DFT results

Li5Fe3Si2O10 [P1] / r2SCAN+U / volume per atom 8.6 Å³/atom
SO3 (sulfur trioxide) [No. 40] / r2SCAN+rVV10 / volume per atom 12.6 Å³/atom; vs lab value: SO3 (Pna21): volume = 14.49 Å³/atom (diffraction)
SiPN3 [No. 9] / r2SCAN / crystallographic density D_x 2.99 g/cc / energy above the convex hull of competing phases 8 meV/atom / cohesive energy per atom 5.30 eV atom⁻¹
K2NbVF6 [No. 225] / PBE / crystallographic density D_x 3.55 g/cc / energy above the convex hull of competing phases 301 meV/atom / cohesive energy per atom 4.54 eV atom⁻¹
Li2BeGeO4 [No. 7] / r2SCANh / calculated electronic band gap 6.46 eV
Co2O3 (cobalt(III) oxide) [No. 12] / r2SCAN+U / heat of formation -1.11 eV atom⁻¹
RbCr5Se8 [No. 12] / r2SCAN / highest magnetic moment on any atom 2.95 Bohr magnetons / saturation magnetization 0.57 T / energy gain of the FM state over the most stable alternative spin configuration 2 meV per magnetic atom
antifluorite dicalcium stannide, temperature: 300, doping: 20 / scattering in proportion to the density of states in r2SCAN with spin-orbit coupling / thermoelectric power for 10²⁰ electrons/cm³ at room temperature assuming a relaxation time inversely proportional to the density of states -75 μV K⁻¹ / p-type Seebeck coefficient S (10²⁰ cm⁻³, 300 K, DOS-proportional scattering) 192 μV K⁻¹
monazite-type strontium selenate / r2SCAN / heat of formation -1.86 eV atom⁻¹; vs lab value: formation enthalpy = -1143 kJ/mol, or -1.974 eV/atom (298 K)
AgPb2ReO6 [No. 2] / HSE06 / calculated electronic band gap 3.16 eV
CrVOF3 [No. 1] / r2SCAN+U / volume per atom 11.9 Å³/atom
FeSiF6 [No. 5] / r2SCAN+U / calculated electronic band gap 3.59 eV
RbNaPb2Se3 [No. 2] / r2SCAN+rVV10 / volume per atom 31.6 Å³/atom
MnI2 (manganese(II) iodide) [No. 164] / r2SCAN / heat of formation -0.83 eV atom⁻¹; vs lab value: formation enthalpy = -59.3 kcal/mol, or -0.857 eV/atom (298 K)
TiCl3 (titanium trichloride) [No. 221] / rev-vdW-DF2 / volume per atom 27.4 Å³/atom; vs lab value: TiCl3 (R-3): volume = 24.04 Å³/atom (diffraction)
TlCuAu2S2 [No. 162] / HSE06 / calculated smallest direct gap 1.86 eV / crystallographic density D_x 7.54 g/cc / energy above the convex hull of competing phases 20 meV/atom
LiOsWO6 [No. 113] / r2SCAN+U / highest magnetic moment on any atom 1.10 Bohr magnetons / saturation magnetization 0.00 T / energy gain of the FM state over the most stable alternative spin configuration -192 meV per magnetic atom
Sr2BC2N2(CN) [No. 2] / r2SCAN / heat of formation -0.45 eV atom⁻¹
Ca2NiMnO6 [No. 14] / PBE / heat of formation -1.93 eV atom⁻¹
rhombohedral barium bismuthate / HSE06 / calculated smallest direct gap 1.82 eV
LiUN2 [P-3m1] / r2SCAN / net magnetization 0.00 μB/atom
NbWC2 [No. 62] / r2SCAN / heat of formation -0.20 eV atom⁻¹
Rb2Fe4Se3S3 [No. 6] / HSE06 / calculated smallest direct gap 2.37 eV / crystallographic density D_x 3.65 g/cc
Na2LiVO4 [No. 82] / r2SCAN / calculated smallest direct gap 4.45 eV
GdZn2 [No. 74] / r2SCAN+rVV10 / highest magnetic moment on any atom 7.24 Bohr magnetons / saturation magnetization 1.52 T / abs(P(E_F)) 8 % / energy gain of the FM state over the most stable alternative spin configuration 14 meV per magnetic atom
NaMoO2 [P-1] / r2SCAN+U / volume per atom 10.6 Å³/atom
ReO2Cl2 [No. 139] / r2SCAN+rVV10 / volume per atom 19.5 Å³/atom
HfTiTe [No. 12] / r2SCAN+rVV10 / highest magnetic moment on any atom 0.99 Bohr magnetons / saturation magnetization 0.00 T / abs(P(E_F)) 0.0 % / energy gain of the FM state over the most stable alternative spin configuration -19 meV per magnetic atom
RbCrF6 [No. 148] / r2SCAN+U / crystallographic density D_x 3.49 g/cc / energy above the convex hull of competing phases -53 meV/atom
BrCl (bromine monochloride) [No. 12] / r2SCAN+rVV10 / volume per atom 33.1 Å³/atom
Hf4ZrTe2S8 [No. 156] / r2SCAN / crystallographic density D_x 5.77 g/cc / cohesive energy per atom 5.58 eV atom⁻¹ / DOS at the Fermi level 0.151 per eV per atom
CsRbPa2Se6 [No. 225] / HSE06 / calculated electronic band gap 1.56 eV